DFT results

formula, symmetry, case, functional, remark, result, expt.
B1 potassium fluoride, -, -, "MACE-MPA-0 (a learned potential that was trained on PBE), at its own relaxed structure and not DFT's", -, formation energy per atom -2.71 eV atom⁻¹, "formation enthalpy -567 kJ/mol (298.15 K, National Bureau of Standards evaluated thermochemical data)"
D03 trimanganese silicide, -, -, OFR2, -, Mn spin moment 2.45 Bohr magnetons, "ordered moment 1.7 μB (DO3, for Mn, B site, neutron diffraction)"
tenorite (copper(II) oxide), -, -, HSE06+D3, the highest polar mode's, zone-center TO phonon frequency 561 cm^-1, -
D019 Mn3Ge, -, -, PBE0, -, Mn spin moment 4.28 Bohr magnetons, "ordered moment 2.5 μB (for Mn, roughly, at 100 K, by neutron diffraction, on a powder)"
magnesium tetraboride (MgB4), Pnma, -, DFT-LDA, -, lattice constant a 5.418 Å; lattice parameter b 4.344 Å; lattice constant c 7.308 Å, "a = 5.464, b = 4.428, c = 7.472 Å (diffraction, on the paper's own axes)"
Sn3Hf5, P6_3/mcm, -, r2SCAN meta-GGA, -, lattice constant a 8.407 Å; lattice constant c 5.705 Å, "a = 8.366, c = 5.708 Å (powder X-ray diffraction)"
Pt2Tm, Fd-3m, -, HSEsol, -, lattice constant a 7.517 Å, a = 7.556 Å (MgCu2 type (C15))
SnCdNa2S4, C2, based on the r²SCAN-rVV10 crystal structure, HSE06 hybrid DFT, -, computed smallest valence-to-conduction band separation at the same k-point 2.97 eV, -
bismuth telluride chloride (BiTeCl), P6_3mc, -, DFT (PBEsol), -, formation energy per atom -0.59 eV atom⁻¹, "formation enthalpy -165.2 kJ/mol (298 K, from decomposition vapour pressure data)"
NaCl-type calcium selenide, -, -, BLYP, without LO-TO splitting, highest optical phonon frequency at Γ 154 cm^-1, "highest zone-centre phonon 168 cm⁻¹ (single crystal, infrared reflection)"
antifluorite Mg2Sn, Fm-3m, -, r2SCAN meta-GGA, -, V/N 25.6 Å³/atom, volume 25.80 Å³/atom (diffraction)
rock-salt rubidium hydride, -, -, "PET-OMat (a learned potential that was trained on PBE), at its own relaxed structure and not DFT's", -, formation energy per atom -0.16 eV atom⁻¹, "formation enthalpy -52.3 kJ/mol (single crystal, 298 K)"
K2Mn(SO4)2·2H2O, P-1, -, PBE0, -, computed smallest valence-to-conduction band separation at the same k-point 6.80 eV, -
yttrium aluminum garnet (Y3Al5O12), -, -, r2SCAN+D3, -, elastic tensor component C33 343 GPa; elastic tensor component C44 116 GPa; elastic tensor component C66 116 GPa, C44 113.7 GPa (single crystal)
α-antimony(III) oxide, -, -, B3LYP, -, computed smallest valence-to-conduction band separation at the same k-point 5.14 eV, "Sb2O3 (orthorhombic, Pccn): optical gap 3.3 eV"
TbInO3, P63cm, -, r2SCAN+D4, -, lattice constant a 6.298 Å; lattice constant c 12.256 Å, "a = 6.319, c = 12.295 Å (hexagonal YMnO3 type)"